At the r²SCAN level, Li2CdZnP2(0001) (space group #160) (remark: may be polar) shows a surface energy σ of 0.68 J m⁻².
According to PBEsol, NiAs-type PtBi (space group #194) has an average volume per atom of 22.6 Å³/atom. Experimentally, it has a volume of 22.13 Å³/atom (diffraction).
According to r²SCAN, FePtSb4(001) (space group #14) has a surface energy σ of 0.70 J m⁻².
At the r²SCAN level, W4Mo3 (space group #139) shows an average volume per atom of 15.8 Å³/atom.
According to r2SCAN+rVV10, the (001) surface of Cd2Ge2AsP3 (space group C2) has a surface energy σ of 0.87 J m⁻².
According to r²SCAN, MnNiAs (space group #189) has a largest atom-resolved magnetic moment of 3.79 μB, a Js of 0.00 T, an absolute DOS spin polarization at EF of 0.00 % and an E(lowest non-FM order) − E(FM) of -24 meV per magnetic atom.
At the PBEsol level, Ti3IrN(031) (space group #74) shows a surface energy σ of 2.51 J m⁻².
At the r²SCAN level, Cu2BeSnTe4 (space group I-4) shows a formation energy per atom of -0.25 eV per atom.
According to r2SCAN+rVV10, a neutral Ag vacancy in Ag3AsSe4 (space group Pmn21) (Ag-rich) has a ΔEf of 0.51 eV.
According to r²SCAN, CaIn2As2 (space group P63/mmc) has a magnetization M of 0.00 Bohr magnetons per atom.
At the r²SCAN level, Zr3Ni3Sb4 (space group #220) shows an incompressibility of 128 GPa.
According to r²SCAN, Hf4N5 (space group I4/m) has a G of 150 GPa and a Young's modulus (Y) of 369 GPa.
According to r²SCAN, fluorite-type PtGa2 has a formation energy per atom of -0.63 eV per atom.
At the r2SCAN+rVV10 level, Ba3LaO4 (space group #12) shows an average volume per atom of 19.7 Å³/atom.
At the BEEF-vdW, on RPBE's structures level, CuAu-I-type MnPt(101) shows a ΔE_ads of O* (DFT, BEEF-vdW) of -0.18 eV, a ΔE_ads of N* (DFT, BEEF-vdW) of 0.49 eV and a BEEF-vdW adsorption energy difference (N minus O) of 0.67 eV.
According to r²SCAN, Ba2BiF2(102) (space group #139) has a work function of 2.73 eV.
At the DD-RSH-CAM, as a correction to r2SCAN+rVV10 level, the (102) surface of MgAl2SiN4 (space group I-42m) shows an IP (DD-RSH-CAM) of 7.20 eV and an electron affinity (EA) from the DD-RSH-CAM hybrid functional of 1.70 eV.
At the the study of doping limits (r2SCAN, against HSE06's band edges) level, Sc2Te3 (space group #70) shows a lowest Fermi level attainable by p-type doping, referenced to the VBM of -0.29 eV and an n-type Fermi-level pinning position below the conduction band edge of -0.59 eV.
According to r2SCAN+rVV10, LaPO4(10-10) (space group #180) has an electron affinity Eea calculated with a semilocal XC functional of 1.92 eV and an ionisation energy I at the semilocal level of 7.59 eV.
At the r²SCAN level, YCo3Si2 (space group #191) (spin-restricted) shows a ρ of 6.67 g/cm3, a cohesive energy Ec of 5.19 eV per atom and a density of states at the Fermi level of 0.40 per eV per atom.
According to r²SCAN, Ti5TaC5 (space group C2/m) has a formation energy per atom of -0.94 eV per atom.
According to r2SCAN+rVV10, Sc4As2O (space group #139) has a formation energy per atom of -1.77 eV per atom.
According to r2SCAN+rVV10, La2SnTe (space group #141) has a magnetization M of 0.00 Bohr magnetons per atom.
According to r²SCAN, Sc2MgO (space group #194) has a formation energy per atom of -1.56 eV per atom.